Calculated properties

Sn₂CuTe₃ in Immm, under uniaxial strain of +3.6% in the [100] direction, other dimensions fixed / LDA / calculated E_g: 0.0 eV
ZrBi₂CaO₆ in P6̄m2 / GGA-PBEsol / calculated E_g: 0.5 eV
half-Heusler IrTaGe / HISS / calculated E_g: 1.9 eV [experimental value: band gap = 1.64 eV (cubic half-Heusler (LiAlSi-type), ceramic, 300 K, UV-vis diffuse reflectance)]
CO2 in Cmce, at 4 GPa / HSE06+D3(BJ) / calculated E_g: 8.5 eV
Sn₂ZrSSe₅ in P3m1 / B3PW91 / calculated E_g: 1.7 eV
HfSnPtSe6 in P3m1 / HSE12s / calculated E_g: 0.6 eV
Fe₂TaSc₂ in Cmmm / r²SCAN / calculated E_g: 0.0 eV
NaKFrAs in P3̄m1 / HSE / calculated E_g: 0.3 eV